DFT-r2SCAN run on Cl₂Co, two-dimensional crystal finished: ionization potential (IP) = 6.71 eV
DFT-PBE run on (112̄0) AlCdSi₂Sr surface (P3m1), film thickness 8.6 Å finished: density of states N(E) averaged over approximately EF ± 0.2 eV = 0.689 states/eV per atom
DFT-HSE06 run on (112̄0) PbSb2O6-type CaO₆Sb₂ surface, film thickness 5.3 Å finished: calculated band-gap energy = 3.97 eV [experiment: bulk CaO6Sb2 (P-31m): band gap 5.0 eV (powder, optical)]
DFT-PBE run on Al₆TaTi (P4/mmm), point defect W_Ti, biaxial ε∥ = +1% on (001), doping level 1/4 finished: substitution energy E_sub = 0.84 eV
DFT-PBEsol run on HfZrSe4 (I-4m2), neutral Zr vacancy, 30-atom cell finished: mean radial displacement of the defect's first coordination shell (positive outward) = 0.004 Å, maximum change in position of a host atom = 0.162 Å
DFT-PBEsol run on BiSb₂ScSe₆, point defect Mn_Sc in a sheet, on 1 of 4 sublattice sites finished: calculated ε(lowest unoccupied) − ε(highest occupied) = 0.280 eV
PBE+D3(BJ) run on Ga2SeS (R3m) finished: calculated band-gap energy = 1.14 eV
HSE06@PBE run on ordered Y₃In₀.₅Al₀.₅N₄ (C2/m), point defect C_N (site 3 of 4), x_C = 6.25% finished: calculated ε(lowest unoccupied) − ε(highest occupied) = 0.728 eV, total spin moment per cell = 1 Bohr magnetons, maximum local spin moment = 0.153 Bohr magnetons